First-principles data

[PBEsol] NbZrHf2S8 [#156], substitutional Cl impurity at the S site (Cl_S) (site 1 of 8), 1 in 32: D(E) averaged from about 0.4 eV below to about 0.4 eV above EF = 0.307 states/eV per atom
[r2SCAN] PdNiY2Si [#8]: D(E) averaged from about 0.4 eV below to about 0.4 eV above EF = 0.623 states/eV per atom, excess enthalpy over a mechanical mixture of Immm Y2Ni2Si and Immm Y2Pd2Si = 0.961 meV atom⁻¹
[BEEF-vdW] Al2Ni3 [#43], substitutional Co impurity at the Ni site (Co_Ni) (site 1 of 2), 1 in 18: D(E) averaged from about 0.4 eV below to about 0.4 eV above EF = 0.673 states/eV per atom
[PBEsol] Mo8WTa3 [#1], substitutional vanadium impurity at the Mo site (site 1 of 8), 1 in 16: D(E) averaged from about 0.4 eV below to about 0.4 eV above EF = 0.507 states/eV per atom
[r²SCAN+rVV10] CoCu2Al2 [I4mm], Ni substituting for Co, 1 in 5: D(E) averaged from about 0.4 eV below to about 0.4 eV above EF = 0.372 states/eV per atom, spin polarisation in the vicinity of the Fermi level = -16.54 %, total magnetic moment per cell = 3.786 μB, maximum spin magnetic moment on a single atom = 1.087 μB
[PBEsol] RuSrO3 [#167]: D(E) averaged from about 0.4 eV below to about 0.4 eV above EF = 0.528 states/eV per atom, spin polarisation in the vicinity of the Fermi level = -11.01 %, maximum spin magnetic moment on a single atom = 1.103 μB [measured: RuSrO3 (Pnma): ordered moment = 1.4 μB (for Ru, neutron powder diffraction)]
[optB88-vdW] Y2PTe [#166], substitutional As impurity at the P site (As_P), 7.69% As: D(E) averaged from about 0.4 eV below to about 0.4 eV above EF = 0.363 states/eV per atom
[r2SCAN] Ta5Ti5Si6 [#38], neutral Ti vacancy (V_Ti) (8-fold site), 32-atom cell: D(E) averaged from about 0.4 eV below to about 0.4 eV above EF = 0.665 states/eV per atom
[MS-PBEl] ZrY4N5 [#87]: D(E) averaged from about 0.4 eV below to about 0.4 eV above EF = 0.143 states/eV per atom
[r²SCAN+SOC] BiPt6Mg [#123]: D(E) averaged from about 0.4 eV below to about 0.4 eV above EF = 0.497 states/eV per atom
[PBEsol] Ti3Sn [Pm-3m], Cu substituting for Ti, 1 in 24: D(E) averaged from about 0.4 eV below to about 0.4 eV above EF = 1.387 states/eV per atom
[LDA] Pb3Zr5As [#193], neutral Pb-on-Zr antisite (Pb_Zr) (7-fold site), 36-atom cell: D(E) averaged from about 0.4 eV below to about 0.4 eV above EF = 0.550 states/eV per atom
[r2SCAN] Sc4SiAsS2 [#10], neutral As vacancy (V_As), 32-atom cell: D(E) averaged from about 0.4 eV below to about 0.4 eV above EF = 0.325 states/eV per atom
[HSE06] Hf2Ge [I4/mcm], Ba substituting for Hf, 1 in 16: D(E) averaged from about 0.4 eV below to about 0.4 eV above EF = 0.425 states/eV per atom
[r2SCAN] SrPt2CuGa [I-4m2], Pd substituting for Cu, 1 in 5: D(E) averaged from about 0.4 eV below to about 0.4 eV above EF = 0.410 states/eV per atom
[r2SCAN] Ti3CrN4 [R-3m]: D(E) averaged from about 0.4 eV below to about 0.4 eV above EF = 0.355 states/eV per atom, spin polarisation in the vicinity of the Fermi level = -14.12 %, maximum spin magnetic moment on a single atom = 2.378 μB